{"formula": "YbBiO4", "sg": "I41/amd", "xc": "PET-OMat-S (machine-learned potential)", "lowest optical phonon at the zone centre (negative if imaginary) [cm⁻¹]": 48.60}
{"formula": "Li2MnSnSe4", "sg": "I-4", "case": "+3% equibiaxial strain in (110)", "xc": "HSE06", "net moment [μB/atom]": 0.00}
{"formula": "TaCrAl6", "sg": "P4/mmm", "xc": "HSE06", "density of states within about 0.2 eV of the Fermi level [states/eV per atom]": 0.173, "spin polarisation near the Fermi level [%]": -14.93, "largest spin moment on one atom [μB]": 2.989}
{"formula": "K2Li4Ac2BiSb3", "sg": "Cm", "xc": "HSE06", "energy of formation [eV/atom]": -0.92}
{"formula": "WMo2Ni2", "sg": "I4mm", "xc": "LDA", "density of states within about 0.2 eV of the Fermi level [states/eV per atom]": 0.369}
{"formula": "Ta5Fe4Cu", "sg": "P4/mmm", "xc": "PBEsol", "net moment [μB/atom]": 0.35}
{"formula": "HfSi3C4", "sg": "Amm2", "case": "ordered Pm structure", "xc": "GW (G₀W₀@r2SCAN)", "calculated band gap [eV]": 1.66}
{"formula": "LuSbO4", "sg": "I41/amd", "case": "on the lattice of LuVO4", "xc": "PET-MAD-S 1.6+D3(BJ) (machine-learned potential)", "bulk modulus [GPa]": 218}
{"formula": "TaTi5Fe4Cu2", "sg": "I4/mmm", "xc": "r2SCAN", "energy of formation [eV/atom]": -0.12}
{"formula": "Y2Si2O7", "sg": "P21/m", "case": "-2% biaxial strain in the (001) plane", "xc": "PBEsol", "volume [Å³/atom]": 12.4, "measured": "unstrained Y2Si2O7 (P21/m): volume = 12.79 Å³/atom (diffraction)"}
{"formula": "RbAg2TlSe2", "sg": "C2/m", "xc": "PBEsol", "remark": "doubtful: the gap is so narrow that the bands may be inverted", "hole mass (harmonic mean over directions) [m_e]": 0.422}
{"formula": "CrSn2", "sg": "P6222", "case": "+1.5% equibiaxial strain in (0001)", "xc": "PBEsol", "net moment [μB/atom]": 0.83}
{"formula": "MoMnAs", "sg": "P-43m", "xc": "AM05", "remark": "doubtful: it includes the strain energy of another functional's geometry", "energy of formation [eV/atom]": 0.02}
{"formula": "CSi5", "sg": "C222", "case": "+3% equibiaxial strain in (010)", "xc": "M05-2X", "calculated band gap [eV]": 2.46}
{"formula": "titanium(IV) carbide", "sg": "P-6m2", "case": "with the lattice vectors of WC", "xc": "GW (G₀W₀@PBE)", "calculated band gap [eV]": 0.00}
{"formula": "Ni2W2Si3Ge", "sg": "P4mm", "case": "strained +3% in shear between [100] and [001]", "xc": "r2SCAN", "density of states within about 0.2 eV of the Fermi level [states/eV per atom]": 0.680, "energy relative to the unstrained cell [meV/atom]": 1.407, "shear stress [GPa]": 1.113}
{"formula": "LuSe5", "sg": "Cmcm", "case": "-3% equibiaxial strain in (010)", "xc": "r2SCAN+D3(BJ)", "density of states within about 0.4 eV of the Fermi level [states/eV per atom]": 0.373, "energy relative to the unstrained cell [meV/atom]": 19.01, "mean in-plane stress, positive in tension [GPa]": -4.023}
{"formula": "nickel(II) selenite", "sg": "Pnma", "case": "-4.5% equibiaxial strain in (001)", "xc": "HSE06", "remark": "not the ground state", "volume [Å³/atom]": 10.4}
{"formula": "ZnGaF5", "sg": "Immm", "case": "+3% uniaxial strain along [100], other dimensions held", "xc": "PBEsol", "remark": "doubtful: two programs disagree under PBEsol", "energy relative to the unstrained cell [meV/atom]": 7.575}
{"formula": "Sr4Pt3P", "sg": "Pmm2", "xc": "PET-OMat-S (machine-learned potential)", "lowest optical phonon at the zone centre (negative if imaginary) [cm⁻¹]": 38.11}
{"formula": "CsRb2BiO4", "sg": "I-42m", "xc": "vdW-DF-cx", "remark": "doubtful", "hole mass (harmonic mean over directions) [m_e]": 3.415}
{"formula": "Hg2Mg3S4Se", "sg": "R3m", "case": "strained +1.5% in shear between [11-20] and [0001]", "xc": "SCAN+rVV10", "hole mass (harmonic mean over directions) [m_e]": 0.321}
{"formula": "Fr3CuAg2As2", "sg": "C2/m", "xc": "PBEsol", "calculated band gap [eV]": 1.15}
{"formula": "BaSrScFeO6", "sg": "F-43m", "xc": "r2SCAN+rVV10", "remark": "not the ground state", "largest spin moment on one atom [μB]": 2.421}
{"formula": "Y2Sc2BiTe3", "sg": "Cmmm", "xc": "PBEsol", "volume [Å³/atom]": 26.9}
{"formula": "MnPd2Al4", "sg": "R-3m", "case": "spin-restricted", "xc": "LDA", "density of states within about 0.4 eV of the Fermi level [states/eV per atom]": 0.760}
{"formula": "SrAg2S2", "sg": "I41/amd", "xc": "PBEsol", "volume [Å³/atom]": 23.0}
{"formula": "PbNiO3", "sg": "Pm-3m", "xc": "r2SCAN", "calculated band gap [eV]": 0.00}
{"formula": "CuInSi2O6", "sg": "R3", "case": "-0.5% equibiaxial strain in (0001)", "xc": "HSE06", "remark": "doubtful", "hole mass (harmonic mean over directions) [m_e]": 4.018}
{"formula": "CuAgAl2Te4", "sg": "Ama2", "xc": "PET-MAD-S 1.6 (machine-learned potential)", "transverse speed of sound in a polycrystal [km/s]": 1.774, "elastic Debye temperature [K]": 192.6}
{"formula": "Li3BiO4", "sg": "I-42m", "xc": "r2SCAN", "volume [Å³/atom]": 11.9}
{"formula": "Be4ZnS5", "sg": "I-4m2", "xc": "PET-OMat-S+D3(BJ) (machine-learned potential)", "volume [Å³/atom]": 15.0}